[DFT (r2SCAN)] LuHfTaO6 in No. 9: volume = 11.7 Å³ per atom
[DFT (PBEsol)] cubic Laves phase lanthanum dialuminide in No. 227: volume = 21.8 Å³ per atom
[DFT (PBE)] CrF4 in P42/mnm: volume = 16.4 Å³ per atom; vs experiment: CrF4 (C2/c): volume 12.42 Å³/atom (diffraction)
[r2SCAN+rVV10] NaH2IO5 in No. 2: volume = 10.8 Å³ per atom